{"formula": "tetragonal CaLa₂ThN₄", "sg": "I4/mmm", "xc": "HSE06 hybrid DFT", "calculated smallest direct gap [eV]": 1.126}
{"formula": "tetragonal AgZnPS₄ (100)", "sg": "I4̄", "case": "14.2-Å-thick slab", "xc": "HSE06 hybrid DFT", "calculated smallest direct gap [eV]": 3.618, "observed": "bulk AgZnPS4 (Pna21): band gap 2.76 eV (powder, optical gap)"}
{"formula": "orthorhombic AlSiP₃", "sg": "Pnma", "xc": "WC", "calculated smallest direct gap [eV]": 1.270}
{"formula": "trigonal CaGeSeO₆ (112̄0)", "sg": "P312", "case": "4.9-Å-thick slab", "xc": "HSE06 hybrid DFT", "calculated smallest direct gap [eV]": 4.591}